Computed values

At the a fit to the RPA's screening (on r2SCAN's bands) level, CdInAlTe4 (I-4, No. 82) shows an inverse range of the screening of 1.14 Å⁻¹. According to DFT-LDA, BeH2S2 (Fdd2, No. 43) has a depth of absorption at 30.4 nm by TDDFT of 276.3 nm, a depth of absorption at 58.4 nm by TDDFT of 17.1 nm, a reflectance at 30.4 nm by TDDFT of 0.23 %, a reflectance at 58.4 nm by TDDFT of 10.9 % and a depth of absorption at 30.4 nm over that at 58.4 nm of 16.2. At the r²SCAN level, Ba3Nb8O21 (P6_3/mcm, No. 193) shows a formation energy of -3.0 eV per atom. At the r²SCAN level, MgRh2H2 (I4/mmm, No. 139) shows a volume of 10 Å³ per atom. At the r2SCAN+rVV10 level, boron monosulfide (C2/m, No. 12) shows a density-of-states mass of the electrons of 1.95 mₑ, an electron mass in the lightest direction of 0.38 mₑ, an electron mass in the heaviest direction of 3.94 mₑ, an electrons' distance to the next band at their edge of 0.49 eV, a density-of-states mass of the holes of 2.52 mₑ and a hole mass in the lightest direction of 0.92 mₑ. When BS (R-3m) is measured, the hole mass is 0.93 m_e (in the basal plane, 295 K, micro-ARPES). According to an independent-particle absorption spectrum (r2SCAN+rVV10, shifted to HSE06's gap), CsAuS (Cmcm, No. 63) has a birefringence at 589 nm of 0.416, a refractive index at 589 nm of 2.24 and a calculated height of the onset of absorption above the band gap of 0.30 eV. At the PBEsol, harmonic level, SrIn3Ge (I4mm, No. 107) (element: Sr) shows a lowest optical phonon at Γ (negative if imaginary) by PBEsol of 27 cm⁻¹, a highest phonon at Γ without the LO shift by PBEsol of 200 cm⁻¹, a lowest phonon among the waves that double the cell (negative if imaginary) by PBEsol of 27 cm⁻¹, a most imaginary phonon (negative, or 0 if there is none) by PBEsol of 0 cm⁻¹, a top of the phonon spectrum by PBEsol of 201 cm⁻¹ and a mean phonon frequency by PBEsol of 92 cm⁻¹. According to r²SCAN, HfOs3B (Pm-3m, No. 221) has a density of 18.09 g/cm³, a cohesive energy of 7.74 eV/atom and a states at Fermi level of 0.391 per eV per atom. According to r2SCAN+rVV10 with independent particles and HSE06's gap, at 589 nm, potassium trithiostannate (Cmc2_1, No. 36) (gap: HSE06, wavelength: 589, thickness: 500) has a refractive index at 589 nm, if that lies below the direct gap of 2.17 and a birefringence at 589 nm, if that lies below the direct gap of 0.204. At the r²SCAN level, Y2SiI (R-3m, No. 166) shows a volume of 29 Å³ per atom. According to r2SCAN+rVV10, Sc2NCl2 (P-3m1, No. 164) has a density of 3.40 g/cm³, an energy above competing phases of -42 meV/atom, a cohesive energy of 5.51 eV/atom and a states at Fermi level of 0.28 per eV per atom. At the Boltzmann equation in PBEsol level, LuZnPO (P4/nmm) (temperature: 300) shows a mean lattice thermal conductivity at 300 K by the Boltzmann equation in PBEsol of 5.71 W/(m K). According to r2SCAN with spin-orbit coupling, by independent particles and with the shift to HSE06's gap, Ge2As2Se5 (P-3m1, No. 164) (gap: HSE06, wavelength: 589, thickness: 500) has a spread of the onset of absorption between polarisations with spin-orbit coupling of 0.10 eV, an absorption coefficient at 589 nm with spin-orbit coupling of 102.96 per μm, a limiting solar efficiency of a film 500 nm thick with spin-orbit coupling of 20.9 % and an electronic permittivity by independent particles with spin-orbit coupling of 38.59. According to r2SCAN+rVV10, Ca2BCF3 (P4/nbm) has a magnetic moment of 0.0 μB per atom. According to HSE, Sr2InTaO6 (I4/m, No. 87) has a magnetic moment of 0.0 μB per atom. At the PBEsol with the coupling to phonons level, antiperovskite La3AlN (Pm-3m, No. 221) shows a Sommerfeld coefficient γ of 8.70 mJ/(mol K²).